DFT results

Li2 Nb1 O6 Ta1 (R-3); PBE; bulk modulus K 142 GPa
Li2 Mn1 Mo3 O8 (P6_3mc); MACE-MPA-0 (machine-learned potential) (remark: doubtful: it relaxed to a cell whose proportions differ from the given one's by over 8%); bulk modulus K 97 GPa
dhcp Al; r²SCAN+rVV10; bulk modulus K 93 GPa [measured: Al (Fm-3m): bulk modulus 72.2 GPa (isothermal)]
CdS (P63mc), on the lattice of CdSe; Stillinger-Weber (force field); bulk modulus K 45 GPa [measured: unstrained CdS (P63mc): bulk modulus 62 GPa]
Ge1 Ir1 Pd1 Si1 (Pmn2_1); PET-OMat-S (machine-learned potential); bulk modulus K 167 GPa
Ag1 Co1 Cu1 (P3m1); PET-OMat-S (machine-learned potential); bulk modulus K 129 GPa
TaSiC2 (P-4m2); PBE; bulk modulus K 193 GPa
Hf2 Mo1 N6 Ti3 (Cm); SevenNet-0 (machine-learned potential); bulk modulus K 259 GPa
ordered GaSe0.5S0.5 (P-6m2); r²SCAN+D4; bulk modulus K 33 GPa
B2 O7 Sr1 Ti2 (R32); MACE-MPA-0+D3(BJ) (machine-learned potential); bulk modulus K 75 GPa
As1 Br2 Cs1 Sn2 (P-6m2); PBEsol; bulk modulus K 31 GPa
Hg1 In2 Mg2 Sn1 (Pm); MACE-MPA-0 (machine-learned potential); bulk modulus K 38 GPa